Calculated properties

AlNbNiRu (P4mm, no. 99) / MACE-MPA-0 (machine-learned potential) / single-crystal elastic constant C44: 69.51 GPa / Poisson's ratio (Voigt–Reuss–Hill average): 0.362 / vL (polycrystal): 5.783 km s⁻¹ / vt (polycrystal): 2.689 km s⁻¹ / θD from elastic constants: 371.6 K
Al₃Cu₂Mn (Cmmm, no. 65) / HISS (remark: doubtful: it relaxed to a cell whose proportions differ from the given one's by over 8%) / volume: 14 Å3/atom
CoNi3Si8 (Pm-3m), -2.25% uniaxial strain along [110], other dimensions held / MACE-MPA-0 (machine-learned potential) / energy difference ΔE with respect to the unstrained lattice: 6.091 meV/atom / uniaxial tensile stress (negative in compression): -6.728 GPa
ErMg₈Sr₃ (P-4m2, no. 115) / DFT-PBEsol (remark: doubtful: the run may have ended in a false, metastable or unconverged electronic or spin state) / magnetization M: 0.2 Bohr magnetons per atom
Ga₂LaNi₂ (I4/mmm, no. 139) / DFT-PBEsol (remark: without LO-TO splitting) / highest optical phonon frequency at Γ: 248 cm-1
MnFe2Co3 (P4/mmm) / HSE03 / volume: 12 Å3/atom
Sn2HfSiO6 (R3), -3% biaxial strain in the (0001) plane / evGW0@r²SCAN / theoretical minimum direct band gap: 4.808 eV
K₂O₃Te (P321, no. 150) / r²SCAN+D3(BJ) / directionally averaged hole effective mass (harmonic mean): 2.774 m0
CsKLiBi (R3m) / DFT-PBEsol / VRH shear modulus G: 4.85 GPa / Hill Young's modulus EH: 11.97 GPa / single-crystal elastic constant C11: 24.97 GPa / single-crystal elastic constant C12: 6.32 GPa / single-crystal elastic constant C13: 4.29 GPa / single-crystal elastic constant C33: 5.73 GPa
F₆FrRu (R-3m, no. 166) / r²SCAN+rVV10 / magnetization M: 0.4 Bohr magnetons per atom
HfN₄TiZr₂ (Cmmm, no. 65) / DFT (r2SCAN) / volume: 11 Å3/atom
GaHf₂O (R3m, no. 160), same cell size and shape as Ti₂GaO / DFT (r2SCAN) / average nearest-neighbor distance ⟨dNN⟩: 2.309 angstrom / ⟨dNN⟩ (Hf site, 3-fold coordination): 2.192 angstrom
AlGa₂N₄Sc (Amm2, no. 38) / DFT-PBEsol (remark: without LO-TO splitting) / highest optical phonon frequency at Γ: 698 cm-1
Ba₂CaSr (Cmm2, no. 35) / r²SCAN+SOC / mean density of states in a window of roughly ±0.2 eV centred on EF: 1.323 states/eV per atom
O₂Si (Ama2, no. 40) / mBJ / theoretical minimum direct band gap: 9.176 eV [measured: O2Si (P42/mnm): optical gap = 8.75 eV (single crystal, 290 K, optical absorption threshold)]
ZrW2Si2 (P4/mbm), on the lattice of ZrTa2Si2 / DFT-PBEsol / theoretical band gap Eg: 0.0 eV